Computed values

cubic TiPtCu₄ (#216) was studied in HSE, where its density of states N(E) averaged over approximately E_F ± 0.2 eV equals 0.246 states/eV per atom, its G_H equals 58.86 GPa, its VRH-averaged elastic modulus E equals 158.6 GPa, its elastic constant C11 equals 268.0 GPa, its elastic constant C12 equals 125.0 GPa and its elastic constant C44 equals 51.68 GPa.

monoclinic gold monoselenide (AuSe) (#12) was studied in optB88-vdW, where its atomic volume equals 24.2 Å3/atom. In experiments on it, the volume is 23.02 Å³/atom (diffraction).